| Crystal | Space group | expt. | Functional | Result |
|---|---|---|---|---|
| La<sub>2</sub>O<sub>2</sub>Te | I4/mmm | a = 4.113, c = 13.08 Å (diffraction) | MS2 | cell length a 4.105 Å; cell parameter along the c axis 13.059 Å |
| K<sub>2</sub>Si<sub>2</sub>O<sub>5</sub> | Cc | - | r2SCAN | cell length a 16.445 Å; unit cell dimension b 11.258 Å; cell parameter along the c axis 9.958 Å; angle β between lattice vectors a and c 116.19 deg |
| matlockite-type LaOCl | - | a = 4.119, c = 6.883 Å | r2SCAN0 | cell length a 4.110 Å; cell parameter along the c axis 6.920 Å |
| calcite-type NiCO<sub>3</sub> | - | a = 4.609, c = 14.737 Å (gaspeite) | LDA | cell length a 4.517 Å; cell parameter along the c axis 14.174 Å |